Calculated properties

Crystal & Symmetry & Case & Theory & Remark & Result & experiment \\
\hline
ordered Sc$_{0.5}$Ga$_{0.5}$N & #12 & - & GGA-PBEsol & - & E$_f$ -1.09 eV/atom & - \\
KNaLi2Te2 & Pmma & 1 + 1 superlattice & GGA-PBEsol & - & calculated energy band gap 2.00 eV & - \\
ferrous bromide & - & two-dimensional crystal, two layers, turned 180°, Br over Br & rev-vdW-DF2 & - & a-axis lattice constant 3.667 Å; mean NN distance 2.601 Å; z$_{max}$ − z$_{min}$ of the atomic positions 9.787 Å; centre-to-centre interlayer spacing 6.763 Å & - \\
PtSSe & - & two-dimensional crystal, two layers, turned 180°, S over Pt & PBE+D3(BJ) & doubtful & EA 4.15 eV & - \\
Zn6SSe5 & Cm & - & PET-MAD-S 1.6 (machine-learned potential) & - & modulus of rigidity (Hill average) 29.28 GPa; polycrystalline Young's modulus (Hill) 76.01 GPa; Poisson's ratio (Voigt–Reuss–Hill average) 0.298; isotropic aggregate V$_P$ 4.469 km s⁻¹; transverse wave speed c$_T$ in a polycrystalline solid 2.397 km s⁻¹; elastic Debye temperature θ$_D$ 283.4 K & - \\
Ga$_2$SbBi & #160 & - & GGA-PBE & - & electronic density of states near the Fermi level (within about 0.4 eV) 0.068 states/eV per atom & - \\
wurtzite GaSb & P63mc & - & PET-OMat-S (machine-learned potential) & - & E$_f$ -0.14 eV/atom & GaSb (F-43m): formation enthalpy -42 kJ/mol (298 K, thermochemical tables) \\
germanium(IV) sulfide & #72 & - & PBE+D3(BJ) & - & E$_f$ -0.39 eV/atom & GeS2 (phase not stated): formation enthalpy -125.4 kJ/mol (298 K) \\
Nb3In & Pm-3n & - & rSCAN & doubtful: it includes the strain energy of another functional's geometry & E$_f$ -0.05 eV/atom & - \\
PtRuNi$_2$Ge$_4$ & #6 & - & PET-OMat-S (machine-learned potential) & - & bulk modulus K 140 GPa & - \\
InSe & - & sheet & HSEsol & - & ionisation energy 6.58 eV & - \\
orthorhombic platinum silicide & - & - & GGA-PBEsol & - & a-axis lattice constant 5.580 Å; lattice parameter b 3.603 Å; lattice constant c 5.925 Å; volumetric mass density 12.44 g/cm^3; mean NN distance 2.423 Å; mean Pt–neighbor distance (10 nearest neighbors) 2.666 Å & a = 5.595, b = 3.603, c = 5.932 Å (diffraction, on the paper's own axes), density 12.4 g/cm³ (300 K) \\